Simulation summary

## Ti3Al3Si2C4 (P-3m1)
mBEEF results
formation energy: -0.35 eV/atom

## Ba2CaSnS4 (P2/m)
PET-MAD-S 1.6 (machine-learned potential) results
formation energy: -1.91 eV/atom

## Ga2Al2PSb3 (R3m)
r2SCAN results
formation energy: -0.27 eV/atom

## Ca4Au4AsP3 (Fmm2)
HSE06 results
formation energy: -0.91 eV/atom

## Sn3S5Se (Cm)
PET-MAD-S 1.6+D3(BJ) (machine-learned potential) results
formation energy: -0.57 eV/atom

## GaB2NP2 (P3m1)
LDA results
formation energy: -0.62 eV/atom

## ZrSnPtS6 (P3m1)
r2SCAN+D3(BJ) results
formation energy: -0.99 eV/atom

## AgInGa4Te4Se4 (P-42m)
LDA results
formation energy: -0.34 eV/atom

## BaSb (P-6m2)
r2SCAN results
formation energy: -1.20 eV/atom

## Ag2Cu3Al2 (C2/m)
r2SCAN results
formation energy: -0.10 eV/atom

## Sc6Sn2O (P-3m1)
HSE06 results
remark: doubtful: it includes the strain energy of another functional's geometry
formation energy: -1.10 eV/atom

## V4CoZn (P4/mmm)
LDA results
remark: doubtful: it includes the strain energy of another functional's geometry
formation energy: -0.04 eV/atom

## TaIr5Al4 (P4/mmm)
r2SCAN results
formation energy: -0.99 eV/atom

## SrAl2O4 (C2)
LDA results
formation energy: -3.40 eV/atom
measured: SrAl2O4 (P21): formation enthalpy -2325 kJ/mol (298 K, Barin's thermochemical tables)

## Rb3AuBr2 (Immm)
PBEsol results
formation energy: -1.25 eV/atom

## Hg4Zn2SeTe5 (Cm)
HSE06 results
formation energy: -0.39 eV/atom

## BaCdS2 (R-3m)
SCAN results
remark: doubtful: it includes the strain energy of another functional's geometry
formation energy: -1.39 eV/atom

## MoPtNi2 (Pmm2)
r2SCAN results
formation energy: -0.05 eV/atom

## AlNiCu2 (Pmm2)
optPBE-vdW results
formation energy: -0.24 eV/atom

## Ti3AgGa2 (P4/mmm)
HSE06 results
formation energy: -0.31 eV/atom

## Ni2CuAl (Pmmm)
r2SCAN+rVV10 results
remark: doubtful: it includes the strain energy of another functional's geometry
formation energy: -0.36 eV/atom
measured: Ni2CuAl (alloy, Pm-3m): formation enthalpy -155.6 kJ/mol (high-temperature direct reaction calorimetry)

## ordered Si0.625Ge0.375 (P-43m)
PET-OMat-S (machine-learned potential) results
formation energy: 0.02 eV/atom

## Ti2PtNiGe2 (P-4m2)
PBEsol results
formation energy: -0.80 eV/atom

## LaTi2Ga2 (I4/mmm)
LDA results
remark: doubtful: it includes the strain energy of another functional's geometry
formation energy: -0.34 eV/atom

## YTi2N3 (P-3m1)
r2SCAN results
formation energy: -1.85 eV/atom

## Y4PdZn (P4/mmm)
PBEsol results
formation energy: -0.38 eV/atom

## Rb2PdP2 (Cmcm)
r2SCAN results
formation energy: -0.64 eV/atom

## Bi2O2S (P-3m1)
LAK results
formation energy: -1.07 eV/atom

## MgBi2O6 (C2/m)
rMS-RPBEl results
formation energy: -0.91 eV/atom

## TiW5Al2C4 (P3m1)
PET-OMAD-S (machine-learned potential) results
formation energy: -0.11 eV/atom

## FeIn3 (P42/mnm)
mBEEF results
remark: doubtful: it includes the strain energy of another functional's geometry
formation energy: 0.08 eV/atom

## SrLaAgAl (F-43m)
LAK results
formation energy: -0.25 eV/atom